Simulation summary

[r2SCAN] Cu2ZnSiO4 in C2/m, #12: electron effective mass = 0.54 m_e
[LDA] zinc-blende magnesium telluride, +1.6% (001) biaxial strain: calculated smallest direct gap = 2.289 eV [expt.: unstrained MgTe (F-43m): band gap 3.5 eV (quoted in the Experimental column of Table 1)]